- B2 ScCu: PET-OMAD-S (machine-learned potential) volume 16.5 Å3/atom [experimental value: volume 17.26 Å³/atom (diffraction)]
- cubic CaLi2 (Fd-3m): LDA volume 25.6 Å3/atom [experimental value: volume 28.94 Å³/atom (diffraction)]
- trigonal Zn2MgO3 (P-3m1), at 9 gigapascals: PBE volume 9.5 Å3/atom
- orthorhombic HfZr3O8 (Pmm2): PBEsol volume 11.0 Å3/atom
- monoclinic SnGe3O8 (P2), uniaxial strain ε = -1% along [001]: PBEsol volume 9.9 Å3/atom
- trigonal ZrSiC2 (P3m1): PBE volume 13.5 Å3/atom
- Pd (Fm-3m): PBE volume 15.3 Å3/atom [experimental value: volume 14.75 Å³/atom (diffraction)]
- monoclinic Ge3SiO8 (P2/m): PET-MAD-S 1.6+D3(BJ) (machine-learned potential) volume 8.9 Å3/atom
- monoclinic Cd3Mn3O8 (C2/m): PBEsol volume 12.0 Å3/atom
- Hf2ZrNb3N6 (P3m1), +2% biaxial strain in the (0001) plane: MACE-MPA-0 (machine-learned potential) volume 11.6 Å3/atom
- Sn6PAs3 (R-3m), at 2 GPa: PBEsol volume 28.2 Å3/atom
- rhombohedral TiRuSi4 (R-3m): PET-OMat-S (machine-learned potential) volume 15.6 Å3/atom
- D022 TiAl3 (I4/mmm), -3% biaxial strain in the (001) plane: EAM (force field) (remark: doubtful: it relaxed to a cell whose proportions differ from the given one's by over 8%) volume 16.3 Å3/atom
- monoclinic AlGa3P3As (Cm), +1.5% biaxial strain parallel to (001): GFN1-xTB (tight binding) volume 22.8 Å3/atom
- orthorhombic SnCaSr (Pnma): PBE volume 35.4 Å3/atom [experimental value: volume 35.12 Å³/atom (diffraction)]
- cubic Au2ZrLi (Fm-3m), at 2 gigapascals: r2SCAN volume 17.5 Å3/atom
- CuGaSTe (R3m): PET-MAD-S 1.6 (machine-learned potential) volume 22.9 Å3/atom
- hexagonal PtMn3 (P63/mmc), uniaxial strain ε = +3% along [1-100]: PET-OMat-S (machine-learned potential) volume 12.3 Å3/atom [experimental value: unstrained PtMn3 (Pm-3m): volume 14.08 Å³/atom (diffraction)]
- CdSe (P63mc): PBEsol volume 28.3 Å3/atom
- cubic antiperovskite ZnMn3C, non-spin-polarized: PBE volume 10.8 Å3/atom
- tetragonal cadmium indium selenide (CdIn2Se4) (P-42m): PBEsol volume 28.3 Å3/atom
- trigonal MoZrCN (P-3m1), +3% biaxial strain parallel to (0001): PET-MAD-S 1.6 (machine-learned potential) volume 12.2 Å3/atom
- orthorhombic hafnium oxide (HfO2) (Pca21): SevenNet-l3i5 (machine-learned potential) volume 11.3 Å3/atom [experimental value: HfO2 (P21/c): volume 11.53 Å³/atom (diffraction)]
- Fe6BC (Pmc21): PBE volume 9.6 Å3/atom